First-principles data

SnNbHf (space group I4mm) | optB88-vdW | density of states within about 0.2 eV of the Fermi level: 0.964 states/eV per atom | mean Fermi velocity: 2.474 10⁵ m/s
Rb4HICl2 (space group Cmmm) | DFT (r2SCAN) | energy of formation: -1.62 eV/atom
AlAu4Ti (space group Cmmm) | MACE-MPA-0 (machine-learned potential) | energy of formation: -0.39 eV/atom
SrAsH (space group P21/m) | r²SCAN+D3(BJ)-ATM+SOC | volume: 22.0 Å³/atom
Rh2Ir2Fe (space group Cm) | hybrid DFT (HSE06) (remark: not the ground state) | net moment: 0.84 μB/atom
H3SBr (space group R3m), uniaxial strain ∥ [1-100]: +1.5% | HSE06+D3 | volume: 15.8 Å³/atom
Ag4HfMg (space group Cmmm) | hybrid DFT (HSE06) | volume: 18.2 Å³/atom
LuCaS2 (space group R-3m) | OFR2 | energy of formation: -2.15 eV/atom
MgCu (space group P4/mmm), on the lattice of MgNi | r²SCAN-L | density of states within about 0.2 eV of the Fermi level: 0.277 states/eV per atom | mean Fermi velocity: 11.63 10⁵ m/s
Mn3Te4 (space group R-3m) | vdW-DF-C09 | largest spin moment on one atom: 4.372 μB
CaO2 (space group Cmcm), (001) biaxial strain, ε = +1.5% | hybrid DFT (HSE06) | longest distance from Ca to its first shell of neighbours: 2.427 Å | strain normal to the (001) plane: -0.662 %
Fe4Re (space group I4/mmm) | PET-OMat-S (machine-learned potential) | lowest optical phonon at the zone centre (negative if imaginary): 135.8 cm⁻¹
PbMg2SiSb4 (space group I-4), (001) biaxial strain, ε = -1.6% | PET-MAD-S 1.6+D3(BJ) (machine-learned potential) (remark: without LO-TO splitting) | top optical phonon: 331 cm-1
N2S3O (space group Cc), under 4 GPa pressure | HSE06+D3(BJ) (remark: without LO-TO splitting) | top optical phonon: 1117 cm-1
PtFe (space group Amm2) | DFT (PBEsol) | energy of formation: -0.11 eV/atom; vs observed: PtFe (P4/mmm): formation enthalpy = -46 kJ/mol (high-temperature direct synthesis calorimetry)
NaICl2 (space group C2/c), (001) biaxial strain, ε = +2% | MACE-MPA-0 (machine-learned potential) | lowest optical phonon at the zone centre (negative if imaginary): 32.42 cm⁻¹
AuNa4RbP2 (space group R-3m) | PET-MAD-S 1.6+D3(BJ) (machine-learned potential) | lowest optical phonon at the zone centre (negative if imaginary): 50.55 cm⁻¹
RhAlF6 (space group R-3) | DFT (PBEsol) (remark: doubtful) | hole mass (harmonic mean over directions): 6.194 m_e
Mg2Cd3STe4 (space group R3m) | DFT (r2SCAN) | energy of formation: -0.80 eV/atom
Si2Sb2TeSe5 (space group P1), at 2 GPa | HSE06+D3(BJ) | calculated band gap: 0.71 eV
Ir7W (space group Fm-3m) | rSCAN | volume: 14.4 Å³/atom
AlIr2NbSr (space group I-4m2) | DFT (PBEsol) | bulk modulus: 138 GPa
Mg4SiGeO8 (space group P3m1) | DFT (r2SCAN) | mean electron mass: 0.44 m_e
RhAl2Au3S6 (space group C2/m) | MGGAC (remark: doubtful) | hole mass (harmonic mean over directions): 0.703 m_e
ScBa2AsS2O4 (space group I4/mmm) | DFT (r2SCAN) | calculated band gap: 1.34 eV
Rb4H4TeSSe2 (space group Cm) | PET-OMat-S+D3(BJ) (machine-learned potential) (remark: without LO-TO splitting) | top optical phonon: 2578 cm-1
AlPdCaSi2 (space group I-4m2), (100) biaxial strain, ε = +2.4% | MS0 | volume: 18.1 Å³/atom
Al2Ta2Ti (space group P4/mbm) | HSEsol+SOC | density of states within about 0.2 eV of the Fermi level: 0.424 states/eV per atom
B2 PdCu (space group Pm-3m) | DFT (r2SCAN) | volume: 13.3 Å³/atom; vs observed: volume = 13.34 Å³/atom (diffraction)
cadmium thiogallate (Ga2CdS4) | MACE-MPA-0 (machine-learned potential) (remark: without LO-TO splitting) | top optical phonon: 331 cm-1; vs observed: highest zone-centre phonon = 363 cm⁻¹ (single crystal, room-temperature Raman)
Ru2HfSi2 (space group I4/mmm) | MS0 | volume: 15.2 Å³/atom
K2SCl4Br2 (space group I4/m) | DFT (PBEsol) | energy of formation: -1.04 eV/atom